First-principles data

In3Mg3Y2 (P-6m2, no. 187) by DFT-PBEsol → formation energy per atom -0.05 eV per atom
1T-HfSe2 (P-3m1, no. 164), ε_biax = +1.6% in the (0001) plane, all other strains zero by PBE+D3(BJ) → calculated minimum direct energy gap 1.307 eV [expt.: unstrained HfSe2 (1T, P-3m1): smallest direct gap = 2.02 eV (reflectivity)]
KLaO6Ru2 (Amm2, no. 38), +1.5% (001) biaxial strain by MACE-MPA-0+D3(BJ) (machine-learned potential) (remark: without LO-TO splitting) → maximum zone-center phonon frequency (no LO-TO splitting) 568 cm^-1
AlAs2B2P (P3m1, no. 156) by MACE-MPA-0 (machine-learned potential) → lowest zone-center optical phonon frequency (negative if imaginary) 41.82 cm^-1
AsAu2PPb (Amm2, no. 38), with the lattice vectors of Au2PbPSb by DFT-PBEsol → electronic density of states near the Fermi level (within about 0.2 eV) 0.415 states/eV per atom
ZrHf2SSe5 (P3m1), +1% uniaxial strain along [0001], other dimensions held by rVV10 → strain energy E_s 0.327 meV per atom, stress along the uniaxial loading direction (positive for tension) 0.398 GPa
HfS7SeSn3 (P3m1, no. 156) by DFT (LDA) (remark: doubtful: it includes the strain energy of another functional's geometry) → formation energy per atom -0.77 eV per atom
Al2GeSiO7 (Cm) by DFT-PBEsol (remark: without LO-TO splitting) → maximum zone-center phonon frequency (no LO-TO splitting) 1096 cm^-1
Cr3Ga (Pm-3n) by MACE-MPA-0 (machine-learned potential) (remark: without LO-TO splitting) → maximum zone-center phonon frequency (no LO-TO splitting) 267 cm^-1
zinc-blende ZnSe (F-43m), +1% biaxial strain in the (111) plane by PBEsol+D3(BJ) → strain energy E_s 1.579 meV per atom, average in-plane stress (tensile positive) 1.143 GPa
RhRu5 (Pmm2, no. 25), +2% (001) biaxial strain by DFT-PBE → longest Ru bond length in the first coordination shell 2.777 Å, strain perpendicular to the (001) plane -1.167 %
monoclinic CoGe (C2/m, no. 12), +2.4% (001) biaxial strain by PET-MAD-S 1.6 (machine-learned potential) → strain energy E_s 13.08 meV per atom, average in-plane stress (tensile positive) 6.366 GPa
antiperovskite InNSc3 by DFT (LDA) → electronic density of states near the Fermi level (within about 0.2 eV) 0.438 states/eV per atom, Voigt–Reuss–Hill shear modulus 93.79 GPa, Young's modulus (Voigt–Reuss–Hill average) 224.6 GPa, elastic constant C11 250.9 GPa, elastic constant C12 59.94 GPa, elastic constant C44 92.67 GPa
GeO8Si2Ti (Immm, no. 71) by rigid-ion Morse (force field) → average volume per atom 9.1 A^3/atom
F11FeNaTi2 (C2/m, no. 12) by PBE+U → formation energy per atom -3.41 eV per atom
CuO4S (F-43m, no. 216) by DFT (LDA) → formation energy per atom -1.10 eV per atom [expt.: CuO4S (Pnma): formation enthalpy = -769.86 kJ/mol (298 K)]